{"compound": "SnTiVN4", "space_group": "Cmc21", "method": "DFT (PBEsol)", "remark": "without LO-TO splitting", "highest phonon wavenumber at q = 0 (without LO–TO splitting) [cm-1]": 684}
{"compound": "tetragonal Mn3B", "space_group": "#121", "method": "MACE-MPA-0 (machine-learned potential)", "remark": "without LO-TO splitting", "highest phonon wavenumber at q = 0 (without LO–TO splitting) [cm-1]": 536}
{"compound": "cubic K2NaNF6", "space_group": "#225", "method": "r²SCAN+D3(BJ)", "remark": "without LO-TO splitting", "highest phonon wavenumber at q = 0 (without LO–TO splitting) [cm-1]": 502}
{"compound": "CaHfN2", "space_group": "P4/nmm", "method": "DFT (PBEsol)", "remark": "without LO-TO splitting", "highest phonon wavenumber at q = 0 (without LO–TO splitting) [cm-1]": 756}
{"compound": "monoclinic Ag2SiSe3", "space_group": "#14", "method": "MACE-MPA-0 (machine-learned potential)", "remark": "without LO-TO splitting", "highest phonon wavenumber at q = 0 (without LO–TO splitting) [cm-1]": 417}
{"compound": "monoclinic C2H4Sb4", "space_group": "#14", "method": "rVV10", "remark": "without LO-TO splitting", "highest phonon wavenumber at q = 0 (without LO–TO splitting) [cm-1]": 1835}
{"compound": "monoclinic CCl3F3Si", "space_group": "#12", "system": "under 1.5 GPa pressure", "method": "PET-MAD-S 1.6+D3(BJ) (machine-learned potential)", "remark": "without LO-TO splitting", "highest phonon wavenumber at q = 0 (without LO–TO splitting) [cm-1]": 1145}
{"compound": "orthorhombic CO2", "space_group": "#62", "system": "under 2 GPa pressure", "method": "rev-vdW-DF2", "remark": "doubtful: the differences between the cells may be largely numerical noise or rounding; without LO-TO splitting", "highest phonon wavenumber at q = 0 (without LO–TO splitting) [cm-1]": 2336, "expt.": "CO2 (alpha-CO2 (cubic), Pa-3): highest zone-centre phonon = 2344 cm⁻¹ (film, 65 K, infrared transmission spectroscopy)"}